Computed values

CHGNet 0.3.0 (machine-learned potential) gives rock-salt PbTe (Fm-3m) a volume of 36 Å³/atom. In experiments on PbTe (Fm-3m), the volume is 33.90 Å³/atom (diffraction).

PBE gives SiCO4 (C2221) a longest distance from C to its first shell of neighbours of 1.396 Å.

PBE+D3(BJ) gives Ti2CO2 (I-4m2) (remark: doubtful) a mean electronic relative permittivity of 8.481.

r²SCAN gives Y2SnSiO7 (Cm) (on the lattice of Y2GeSiO7) a hole mass (harmonic mean over directions) of 3.799 m_e.

PBE predicts that the iron cobalt boride FeCoB (Ima2) (-2% equibiaxial strain in (001)) has a longest distance from Fe to its first shell of neighbours of 2.711 Å and a strain normal to the (001) plane of 1.684 %.

PBE gives Zr7C3N4 (C2/m) (-1.6% equibiaxial strain in (001)) a volume of 12 Å³/atom.

PBE+rVV10L predicts that PtNi3Si4 (Pmc21) has a theoretical band gap of 0.0 eV.

PET-MAD-S 1.6 (machine-learned potential) predicts that Sc4GaN5 (C2/m) has a shear modulus (Hill average) of 142.5 GPa, a Young's modulus (Hill average) of 346.5 GPa, a Poisson's ratio (Hill average) of 0.216, a longitudinal speed of sound in a polycrystal of 9.008 km/s, a transverse speed of sound in a polycrystal of 5.421 km/s and an elastic Debye temperature of 803.9 K.